Calculations on Zr3Ti5Si8 in Pmm2 (at 2 GPa) with r2SCAN yield an average volume per atom of 15.8 Å3/atom.

Calculations on gallium phosphide with MS2 yield an average volume per atom of 20.7 Å3/atom. In experiments on it, the volume is 20.24 Å³/atom (diffraction).

With PET-MAD-S 1.6 (machine-learned potential), we obtain for cobalt monoboride in Pnma (-0.8% biaxial strain in the (001) plane) an average volume per atom of 7.5 Å3/atom. When unstrained CoB (Pnma) is measured, the volume is 7.86 Å³/atom (diffraction).

Calculations on Nb2AlC MAX phase in P63/mmc (at 6 GPa) with r2SCAN yield an average volume per atom of 14.1 Å3/atom.

With PET-OMat-S (machine-learned potential), we obtain for TaMo in Cmmm an average volume per atom of 16.9 Å3/atom.

Calculations on Co6 Ta1 W1 in P-6m2 (-2% biaxial strain in the (10-10) plane) with MACE-MPA-0 (machine-learned potential) yield an average volume per atom of 11.6 Å3/atom.

Calculations on ordered Zn0.5Cd0.5Te in P-4m2 with Stillinger-Weber (force field) yield an average volume per atom of 31.1 Å3/atom.

With PBE, we obtain for Nb1 W1 in Cmmm an average volume per atom of 16.9 Å3/atom.

Calculations on Ru5 Ti1 W4 in P4/mmm (+0.8% biaxial strain in the (001) plane) with PBEsol yield an average volume per atom of 14.6 Å3/atom.

Calculations on zinc germanium nitride in P-6m2 with PBEsol yield an average volume per atom of 11.2 Å3/atom. Experiment gives ZnGeN2 (Pna21) a volume of 11.40 Å³/atom (diffraction).

Calculations on magnesium scandium sulfide in Fd-3m with PET-MAD-S 1.6+D3(BJ) (machine-learned potential) yield an average volume per atom of 21.3 Å3/atom. In experiments on MgSc2S4 (Fd-3m), the volume is 21.43 Å³/atom (diffraction).

Calculations on Al1 Zn1 in Cmmm with PET-OMAD-S (machine-learned potential) yield an average volume per atom of 15.9 Å3/atom.

Calculations on tetragonal thallium monosulfide in I4/mcm (at 2 GPa) with PET-OMat-S (machine-learned potential) yield an average volume per atom of 25.8 Å3/atom. Measurements on TlS (I4/mcm) at ambient pressure find a volume of 25.76 Å³/atom (diffraction).

Calculations on palladium monotelluride in R-3m with LDA yield an average volume per atom of 21.8 Å3/atom. Measurements on PdTe (P63/mmc) find a volume of 21.17 Å³/atom (diffraction).

With PBE, we obtain for Al1 Ga2 In1 O6 in R3 an average volume per atom of 10.5 Å3/atom.

With optB88-vdW, we obtain for C1 Ge3 Ru4 in R3 (+0.5% uniaxial strain along [0001]) an average volume per atom of 14.2 Å3/atom.

With EAM (force field), we obtain for Co2Ni3Cu2 in Cm (-1.6% uniaxial strain along [001]) an average volume per atom of 11.2 Å3/atom.

With PBEsol, we obtain for SiO2 in I41/amd an average volume per atom of 8.8 Å3/atom. In the lab, SiO2 (P3121) shows a volume of 12.56 Å³/atom (diffraction).

With PET-MAD-S 1.6 (machine-learned potential), we obtain for Pb2 S2 Se1 Sn1 in Imm2 an average volume per atom of 27.0 Å3/atom.

With PBE, we obtain for ordered Ge2.5Sn0.5N4 in Pm an average volume per atom of 13.4 Å3/atom.

Calculations on MgMn6Sn6 in P6/mmm (spins alternating (10-11) planes) with PBE yield an average volume per atom of 18.2 Å3/atom.

With MACE-MPA-0 (machine-learned potential), we obtain for Al1 Ga2 P3 in I-4m2 (+0.5% uniaxial strain along [100]) an average volume per atom of 20.9 Å3/atom.

With MACE-MPA-0 (machine-learned potential), we obtain for Ag1 In2 Ni1 Pd1 in P3m1 an average volume per atom of 18.8 Å3/atom.

With PBEsol, we obtain for anti-Ruddlesden-Popper Ca4Sb2O in I4/mmm (-2% biaxial strain in the (001) plane) an average volume per atom of 24.2 Å3/atom. Experimentally, unstrained Ca4Sb2O (I4/mmm) has a volume of 25.53 Å³/atom (diffraction).

With PBEsol, we obtain for Ga1 Li1 O4 Si1 in C2/m an average volume per atom of 9.5 Å3/atom. Experimentally, Ga1 Li1 O4 Si1 (R3) has a volume of 11.64 Å³/atom (diffraction).

With PBE, we obtain for rhodium an average volume per atom of 14.0 Å3/atom. When Rh (Fm-3m) is measured, the volume is 13.75 Å³/atom (diffraction).

Calculations on Ba1 O6 Sr1 Ti2 in Fm-3m with PW91 yield an average volume per atom of 12.6 Å3/atom.

With PBE, we obtain for Sc2InN3 in P-3m1 an average volume per atom of 12.0 Å3/atom.

With PET-OMat-S (machine-learned potential), we obtain for Co2 Cu1 Ni2 in R3m (+1.5% biaxial strain in the (0001) plane) an average volume per atom of 11.2 Å3/atom.

Calculations on SiGeO4 in I41md (-1% uniaxial strain along [001]) with rigid-ion Morse (force field) yield an average volume per atom of 8.9 Å3/atom.

With PBE+D3, we obtain for ordered CsI0.5Br0.5 in P4/mmm an average volume per atom of 47.3 Å3/atom.

With PBEsol, we obtain for ordered Ga0.5Al0.5Bi in P3m1 (-4.5% uniaxial strain along [0001]) an average volume per atom of 31.1 Å3/atom.